orthorhombic zirconium germanate (ZrGeO4) in Cmmm, no. 65 / PBEsol / lowest optical phonon frequency at Γ (imaginary shown as negative) 122.6 cm⁻¹ / average ε∞ 4.936 / directionally averaged long-wavelength refractive index 2.222
tetragonal SrSiN2 in I-42d, no. 122 / LDA / atomic volume 12.6 Å^3/atom; vs measured: SrSiN2 (P21/c): volume = 13.71 Å³/atom (150 K, diffraction)